Calculated properties

Formula	Symmetry	Case	measured	Functional	Calculated lowest direct band-gap energy E_dir [eV]
Cu2ScAlO4	C2/m	-	-	PBE	1.955
K2GaBO4	F-43m	-	-	HSE06@PBE	5.253
SiC2O6	C222	-	-	HSE06	8.833
zinc-blende gallium(III) nitride	-	+3% [111] uniaxial strain	unstrained GaN (cubic, F-43m): band gap 3.23 eV (300 K)	GW (G₀W₀@PBE)	2.292
In2Ga6Se5S3	P3m1	at p = 1.5 GPa	-	RPBE+D3	0.903
BaHfO2F2	R3m	-	-	HSE06@PBE	6.393
CeHfO4	C2/c	-	-	HSE03	3.365
Ba2Hf2N3Cl3	P-4m2	-	-	HSE06@PBE	1.455
Sn3PtSe8	P-1	with the lattice vectors of Sn3PtS8	-	HSE06	0.946
SiSn	Pmma	-	-	PBE0	0.203
Ga2AsP	Cm	-2% [001] uniaxial strain	GaP0.5As0.5 (alloy, F-43m): smallest direct gap 2.04 eV (polycrystal, 1e+17 carriers per cm³, 300 K, electroreflectance)	HSE06@PBE	1.560
cuprite copper(I) oxide	-	-	band gap 2.17 eV (yellow series)	PBE	0.599
Al4Te2SeS	P3m1	at p = 1 GPa	-	HSE06@PBE	1.897
rock-salt NaCl	-	-	band gap 8.5 eV	r2SCAN	6.025
Au8O3S	P-42m	-	-	PBE	0.415
AgHgBiS3	Cc	-	-	HSE06@PBE	2.322
calcium phosphide	P-3m1	-	-	PBE0	3.077
K2NiF4-type Ca2SiO4	I4/mmm	-	-	HSE06@PBE	7.122
Sc2GaAlN4	Cm	-	-	PBE	1.520
Cd2ZnS2Se	P3m1	-	-	GLLB-SC	1.646
ScYAl2O6	P-3m1	-	-	B3LYP	6.475
TiSnF8	-	ultrathin sheet, in-plane εxx = εyy = -1%	-	HSEsol	6.047
ZrPtS4	P2/m	(100) plane strained biaxially by -4.5%, remaining dimensions unchanged	-	PBE0@PBE	2.007
Li2TaNbO6	Amm2	ε_biax = +1.5% in the (100) plane	-	PBEsol	3.472